Compound	Symmetry	Case	experimental value	Method	Result
Tl₄Rh₃	R3̄m, no. 166	-	-	mBEEF	ΔHf 0.08 eV per atom
CuCdF5	C2/m	-	-	GGA-PBEsol	net magnetic moment μ 0.15 μB per atom
eta2-CuAl	-	+0.75% biaxial strain parallel to (001)	unstrained CuAl (C2/m): volume = 14.03 Å³/atom (diffraction)	GGA-PBEsol	atomic volume 13.8 Å³ per atom
ZnMgCd₆S₆Se₂	Fmm2, no. 42	+2.4% biaxial strain parallel to (010)	-	AK13	harmonic average of the effective mass of holes over crystal directions 0.694 m0